First-principles data

| Crystal | Symmetry | Case | Theory | Remark | Result | lab value |
|---|---|---|---|---|---|---|
| Li5PS | P4/mmm | +1.6% [001] uniaxial strain, lateral dimensions fixed | rev-vdW-DF2 | - | energy relative to the unstrained cell 0.796 meV/atom; uniaxial stress, positive in tension 1.117 GPa | - |
| alpha-platinic oxide | P63mc | - | r2SCAN+D3(BJ) | doubtful | lattice thermal conductivity along the c axis at 300 K 3.947 W/(m K) | - |
| MgZrN2 | R-3m | -2% biaxial strain in the (0001) plane | PET-OMat-S (machine-learned potential) | - | mean lattice thermal conductivity at 300 K 18.91 W/(m K); lattice thermal conductivity across the c axis at 300 K 22.16 W/(m K); lattice thermal conductivity along the c axis at 300 K 12.41 W/(m K); mean lattice thermal conductivity at 300 K with a single isotope of each element 19.69 W/(m K) | - |
| Ga3InSb2As2 | Amm2 | - | AM05 | - | volume 28 Å³/atom | - |
| Ni2VSi2 | I4/mmm | - | N12 | - | density of states within about 0.2 eV of the Fermi level 0.691 states/eV per atom; spin polarisation near the Fermi level -4.49 %; largest spin moment on one atom 0.549 μB | - |
| SnAuCu | F-43m | - | r2SCAN meta-GGA | - | density 10.48 g/cm³; mean distance to the nearest neighbour 2.692 Å; lattice constant a 6.217 Å; mean distance from the Cu site to its 4 nearest neighbours 2.692 Å | - |
| InPtZrLi | F-43m | - | r2SCAN meta-GGA | - | mean electron mass 1.29 m_e | - |
| O1-NiO2 | P-3m1 | - | PET-MAD-S 1.6+D3(BJ) (machine-learned potential) | - | volume 10 Å³/atom | - |
| CrSiTe3 (chromium silicon tritelluride) | R-3 | uniaxial strain ε = +1.6% along [1-100] | PET-OMat-S+D3(BJ) (machine-learned potential) | - | lowest optical phonon at the zone centre (negative if imaginary) 80.97 cm⁻¹ | - |
| GaV4Ge | P4/mmm | (001) biaxial strain, ε = -2% | WC | - | density of states within about 0.2 eV of the Fermi level 0.748 states/eV per atom | - |
| VTlBa2O6 | I4/m | - | HSE06 hybrid DFT | doubtful; without LO-TO splitting | top optical phonon 775 cm-1 | - |
| TaSc3Lu3O12 | R3 | - | HSE06 hybrid DFT | - | calculated band gap 0.0 eV | - |
| MnNb4 | I4/m | - | PET-MAD-S 1.6 (machine-learned potential) | - | lowest optical phonon at the zone centre (negative if imaginary) 137.9 cm⁻¹ | - |
| AgCsO2 | C2/c | - | AM05 | doubtful | mean electron mass 2.19 m_e | - |
| Ga3NP2 | Imm2 | (001)-plane biaxial strain: +1.6%, cell clamped out of plane | B1WC | - | calculated band gap 1.1 eV | - |
| BaHfV2O8 | P-3m1 | -1% biaxial strain in the (10-10) plane | r2SCAN meta-GGA | - | lowest optical phonon at the zone centre (negative if imaginary) 26.23 cm⁻¹; mean electronic relative permittivity 3.641; long-wavelength refractive index (mean over directions) 1.908 | - |
| Cu2SrO3 | Pmmn | - | PBEsol+D3(BJ) | - | density of states within about 0.4 eV of the Fermi level 0.301 states/eV per atom | - |
| HfCrN | P4/nmm | - | r2SCAN meta-GGA | - | density of states within about 0.2 eV of the Fermi level 0.491 states/eV per atom | - |
| GaIn2Cd3P3Se3 | Cm | - | DFT-LDA | - | calculated band gap 0.3 eV | - |
| Al2FeMn | P4/mmm | (100)-plane biaxial strain: +2%, cell clamped out of plane | r2SCAN meta-GGA | - | net moment 1.2 μB/atom | unstrained Al2FeMn (alloy, Pm-3m): saturation moment per atom = 0.44 μB (2 K, SQUID) |
| BaLa | Cmmm | - | r2SCAN+D3(BJ) | - | density of states within about 0.2 eV of the Fermi level 1.836 states/eV per atom; mean Fermi velocity 2.503 10⁵ m/s; Drude plasma energy (mean over directions) 3.471 eV; resistivity times mean free path, ρλ (mean over directions) 17.00 10⁻¹⁶ Ω m² | - |
| Sn3CaSrO8 | Cm | - | HSE06 hybrid DFT | - | bulk modulus 117 GPa | - |
| Mg4SeTe3 | Cmmm | - | GAM | - | energy of formation -0.3 eV/atom | - |
| PbRhHfLi | F-43m | - | DFT (PBEsol) | doubtful | mean electron mass 2.28 m_e | - |
| PtMoW2 | Pmmm | - | HSE06 hybrid DFT | - | calculated band gap 0.0 eV | - |
| SrAu2ZnAl2 | C2/m | - | PET-OMat-S (machine-learned potential) | - | volume 21 Å³/atom | - |
| AlInN2 | Pmn21 | - | DD-r2SCANH | - | calculated smallest direct gap 2.541 eV | Al0.5In0.5N (alloy, wurtzite, P63mc): optical gap = 2.56 eV (film, sputtered on sapphire, degenerate n-type 10^20-10^21 cm-3, Burstein-Moss shifted) |
| MnNbTe4 | P2/m | same cell size and shape as IrMnTe4 | r2SCAN+rVV10 | - | lowest optical phonon at the zone centre (negative if imaginary) 63.15 cm⁻¹ | - |
| K3PS3 | R3m | - | SevenNet-l3i5 (machine-learned potential) | without LO-TO splitting | top optical phonon 387 cm-1 | - |
| CoCd2O3 | Cc | - | r2SCAN meta-GGA | not the ground state | mean distance from the Co site to its 4 nearest neighbours 1.961 Å | - |
| Pt6Fe2MnMg3 | Cmmm | - | r2SCAN+rVV10 | not the ground state | net moment 1.0 μB/atom | - |
| SnSi4Ge5 | Imm2 | - | r2SCAN meta-GGA | - | energy of formation 0.0 eV/atom | - |